Experiment gives unstrained InTe (Fm-3m) a volume of 29.22 Å³/atom (diffraction).
Q: What does MS2 give for InTe (Fm-3m) (-1% uniaxial strain along [111])?
A: The V/N is 29.1 Å3/atom.

Q: What does DFT-PBEsol give for tetragonal V₃TiRh₂ (P4mm)?
A: The V/N is 13.5 Å3/atom.

As measured, unstrained BaNiO3 (P63mc) has a volume of 13.20 Å³/atom (diffraction).
Q: What does DFT-PBEsol give for hexagonal BaNiO₃ (P6₃mc) (+2% biaxial strain in the (0001) plane)?
A: The V/N is 13.4 Å3/atom.

Q: What does GAM give for Ti3Ir2ZnGaAl2 (Amm2)?
A: The V/N is 15.2 Å3/atom.

Task: estimate the SCAN+rVV10 result for tetragonal Ni₅SiAs (P4/mmm) (-1% uniaxial strain along [001]).
Answer: V/N 11.3 Å3/atom

Task: estimate the DFT (LDA) result for Mg4AuAl (I422).
Answer: V/N 19.5 Å3/atom

Q: What does r²SCAN+D3(BJ) give for Zr2SnS5Se (P3m1)?
A: The V/N is 23.2 Å3/atom.

Q: What does PET-OMat-S (machine-learned potential) give for K2LiSb (R3m)?
A: The V/N is 35.5 Å3/atom.

Q: What does DFT-PBEsol give for orthorhombic RbKNa₂SeS (Imm2)?
A: The V/N is 27.9 Å3/atom.

Task: estimate the DFT-PBEsol result for tetragonal Al₂BAs₃ (I-4m2) (+0.75% biaxial strain in the (001) plane).
Answer: V/N 19.8 Å3/atom

Task: estimate the PBEsol+D3(BJ) result for tetragonal Au₂CdSnS₄ (I-42m).
Answer: V/N 23.0 Å3/atom

Measurements on Ti3Au (Pm-3m) find a volume of 17.83 Å³/atom (diffraction).
Task: estimate the HSE12s result for tetragonal Ti₃Au (P4/mmm).
Answer: V/N 17.0 Å3/atom

Task: estimate the DFT (LDA) result for orthorhombic CsTlCu₂Cl₄ (I222).
Answer: V/N 26.6 Å3/atom

Q: What does DFT-HSE06 give for trigonal CaBi₂O₆ (P-31m)?
A: The V/N is 14.8 Å3/atom.

Task: estimate the DFT-HSE06 result for rhombohedral Mg₃Zr₂ (R-3m).
Answer: V/N 23.5 Å3/atom

Task: estimate the DFT (LDA) result for rhombohedral BaIrNiCu (R3m).
Answer: V/N 19.8 Å3/atom

Q: What does GFN1-xTB (tight binding) give for cubic Be₃ZnSe₄ (P-43m) (+0.5% biaxial strain in the (110) plane)?
A: The V/N is 18.8 Å3/atom.

Q: What does LAK give for PbB2SnO6 (R-3)?
A: The V/N is 12.4 Å3/atom.

Q: What does DFT-r2SCAN give for ScInN2 (R3m) (+0.75% uniaxial strain along [0001])?
A: The V/N is 15.1 Å3/atom.

Task: estimate the r²SCAN+rVV10 result for CoI3 (R-3) (at 3 GPa).
Answer: V/N 27.9 Å3/atom

Task: estimate the DFT-PBEsol result for tetragonal Al₅PSb₄ (I-4).
Answer: V/N 27.3 Å3/atom

Task: estimate the DFT-PBEsol result for orthorhombic CaCdZn₂S₄ (Amm2) (-0.75% uniaxial strain along [100]).
Answer: V/N 22.9 Å3/atom

Task: estimate the MACE-MPA-0 (machine-learned potential) result for tetragonal ZrSn₂GeO₈ (I-4).
Answer: V/N 11.3 Å3/atom

Task: estimate the DFT-r2SCAN result for tetragonal AuBiW₂O₈ (I-4).
Answer: V/N 13.6 Å3/atom

Q: What does TPSSh give for Al4NP2As (Pm)?
A: The V/N is 18.0 Å3/atom.

Q: What does DFT-r2SCAN give for orthorhombic ScIn₂Ga₂N₅ (Imm2)?
A: The V/N is 13.6 Å3/atom.

Q: What does EAM (force field) give for monoclinic TiAl₅ (C2/m)?
A: The V/N is 17.0 Å3/atom.

Q: What does DFT-PBEsol give for tetragonal GaBP₂ (P-4m2) (at 8 GPa)?
A: The V/N is 14.6 Å3/atom.

Experimentally, unstrained PdSe2 (Pbca) has a volume of 21.20 Å³/atom (diffraction).
Q: What does DFT-PBEsol give for PdSe2 (Pbca) (+1% uniaxial strain along [100])?
A: The V/N is 19.4 Å3/atom.

Experimentally, unstrained KLaS2 (R-3m) has a volume of 28.79 Å³/atom (300 K, diffraction).
Task: estimate the revTPSS result for KLaS2 (R-3m) (+3% uniaxial strain along [1-100]).
Answer: V/N 29.7 Å3/atom

Q: What does MACE-MPA-0 (machine-learned potential) give for orthorhombic TaAu (Pmmn) (remark: doubtful: it relaxed to a cell whose proportions differ from the given one's by over 8%)?
A: The V/N is 17.6 Å3/atom.

Task: estimate the AM05 result for orthorhombic LiSb₃O₄Cl₂ (Amm2) (+2% biaxial strain in the (100) plane).
Answer: V/N 17.0 Å3/atom